Q: What does MS0 give for the strontium scandium ruthenium germanide SrScRu2Ge2 [P4mm]?
A: The cell volume per atom is 21 A^3/atom.

Q: What does DFT (PBEsol) give for the rubidium sodium zinc antimonide RbNaZn2Sb2 [P-3m1]?
A: The cell volume per atom is 29 A^3/atom.

Q: What does r²SCAN+D3(BJ) give for Pt3TeSe5 [R3]?
A: The cell volume per atom is 22 A^3/atom.

Measurements on unstrained GeS2 (Fdd2) find a volume of 24.82 Å³/atom (diffraction).
Q: What does HSE12s give for GeS2 [Fdd2] (+1.6% [010] uniaxial strain)?
A: The cell volume per atom is 29 A^3/atom.

Task: estimate the r2SCAN meta-GGA result for BeGa2SiN4 [I-42m].
Answer: cell volume per atom 10 A^3/atom

Task: estimate the PET-OMat-S+D3(BJ) (machine-learned potential) result for NiAgC4N4 [Cmcm].
Answer: cell volume per atom 16 A^3/atom

Task: estimate the AM05 result for the rubidium strontium rhodium fluoride RbSrRhF6 [P312].
Answer: cell volume per atom 17 A^3/atom

Task: estimate the DFT (PBEsol) result for Be2Mg2Se3Te [R3m].
Answer: cell volume per atom 23 A^3/atom

As measured, RbLiBr2 (Cmcm) has a volume of 31.56 Å³/atom (diffraction).
Task: estimate the r²SCAN+SOC result for the rubidium lithium bromide RbLiBr2 [R-3m].
Answer: cell volume per atom 30 A^3/atom

Task: estimate the DFT (PBEsol) result for Ca2WSeO8 [I-4].
Answer: cell volume per atom 13 A^3/atom

Task: estimate the MACE-MPA-0 (machine-learned potential) result for Ag2CuAsTe4 [I-4].
Answer: cell volume per atom 31 A^3/atom

Q: What does HSE06 hybrid DFT give for the cesium lead iodide Cs2PbI4 [C2/m]?
A: The cell volume per atom is 50 A^3/atom.

Q: What does PET-MAD-S 1.6 (machine-learned potential) give for the indium gallium nitride In3GaN4 [I-42m] ((001) biaxial strain, ε = +2%)?
A: The cell volume per atom is 15 A^3/atom.

Task: estimate the PET-OMat-S (machine-learned potential) result for intermetallic CaZnLaAg [P4mm].
Answer: cell volume per atom 27 A^3/atom

Task: estimate the HSE06 hybrid DFT result for RbSbF6 [R-3].
Answer: cell volume per atom 26 A^3/atom

Q: What does HSE06 hybrid DFT give for the scandium lithium oxide ScLiO2 [R-3m]?
A: The cell volume per atom is 12 A^3/atom.

Q: What does DFT (PBEsol) give for InAl3SbAs3 [P3m1]?
A: The cell volume per atom is 26 A^3/atom.

Task: estimate the r²SCAN+rVV10 result for CoGe2N2S2 [C2/m] (2 GPa).
Answer: cell volume per atom 13 A^3/atom

Q: What does r2SCAN meta-GGA give for Cu2HgSnSe2Te2 [Fmm2]?
A: The cell volume per atom is 27 A^3/atom.

Task: estimate the PET-MAD-S 1.6 (machine-learned potential) result for delafossite PtCoO2 ((0001) biaxial strain, ε = +1.2%).
Answer: cell volume per atom 10 A^3/atom

Q: What does PET-OMAD-S (machine-learned potential) give for the barium palladium silicide BaPdSi2 [R-3m]?
A: The cell volume per atom is 22 A^3/atom.

Task: estimate the DFT (PBEsol) result for In4AlP4Sb [Imm2] (-0.75% uniaxial strain along [010]).
Answer: cell volume per atom 26 A^3/atom

Measurements on Rb2PtI6 (Fm-3m) find a volume of 39.20 Å³/atom (diffraction).
Q: What does PET-MAD-S 1.6 (machine-learned potential) give for vacancy-ordered double perovskite Rb2PtI6?
A: The cell volume per atom is 40 A^3/atom.

Q: What does DFT (PBEsol) give for intermetallic Ru3AgCu2 [P4/mmm]?
A: The cell volume per atom is 13 A^3/atom.

Task: estimate the r2SCAN meta-GGA result for AgSbSn [Pmc2_1].
Answer: cell volume per atom 25 A^3/atom

Q: What does HSE06 hybrid DFT give for the magnesium cadmium zinc sulfide MgCd2ZnS4 [R3m]?
A: The cell volume per atom is 23 A^3/atom.

Task: estimate the DFT (PBEsol) result for the mercury arsenide HgAs2 [Fmmm] (remark: doubtful: two programs disagree under PBEsol).
Answer: cell volume per atom 22 A^3/atom

Task: estimate the DFT-LDA result for Ga2NAs [R3m] (6 GPa).
Answer: cell volume per atom 16 A^3/atom

Task: estimate the MS2 result for the cesium sodium gallium fluoride Cs2NaGaF6 [Fm-3m].
Answer: cell volume per atom 17 A^3/atom

Task: estimate the HSE06 hybrid DFT result for MgV4GaC2 [P-6m2].
Answer: cell volume per atom 12 A^3/atom

Task: estimate the r²SCAN+rVV10+SOC result for the magnesium thallium iodide MgTlI3 [P2_1/m].
Answer: cell volume per atom 37 A^3/atom

Task: estimate the HSE06 hybrid DFT result for intermetallic KLi5Bi2 [P3m1].
Answer: cell volume per atom 26 A^3/atom